1. LaPtI in P-3m1: MGGAC mean electron mass 1.55 m_e
2. Nb2WSi6 in C222: rSCAN density of states within about 0.2 eV of the Fermi level 0.279 states/eV per atom
3. BaSrTe2 in R3m: PBEsol bulk modulus 33 GPa
4. Sr3Mg2Cu2As4 in P-3m1: r2SCAN mean electron mass 0.63 m_e
5. Ga3AlP2N2 in Cmm2: r2SCAN shear modulus (Hill average) 73.15 GPa, Young's modulus (Hill average) 183.6 GPa, Poisson's ratio (Hill average) 0.255, Vickers hardness (empirical estimate) 11.05 GPa, longitudinal speed of sound in a polycrystal 7.089 km/s, transverse speed of sound in a polycrystal 4.066 km/s
6. CaAg3Ga2 in P6/mmm: HSE06 computed band gap 0.00 eV
7. CoAg2Cu in P4/mmm: r2SCAN volume 14.4 Å³/atom
8. CdZn3Hg2S5Se in Cm, with the lattice vectors of MgZn3Hg2S5Se: PBEsol lowest optical phonon at the zone centre (negative if imaginary) 13.76 cm⁻¹
9. GaAl3Sb3As in Pmm2: SevenNet-l3i5 (machine-learned potential) lowest optical phonon at the zone centre (negative if imaginary) 56.80 cm⁻¹
10. InTaO4 (indium orthotantalate) in C2/m, uniaxial strain ε = +1.5% along [010]: r2SCAN+D3(BJ) static permittivity 16.3
11. In3GaTe2Se2 in R3m, +0.75% shear, axes [1-100] and [11-20]: rVV10 (remark: without LO-TO splitting) top optical phonon 223 cm-1
12. Ba3SiO5 in P-43m: TM volume 18.2 Å³/atom; vs measured: Ba3SiO5 (I4/mcm): volume 16.62 Å³/atom (diffraction)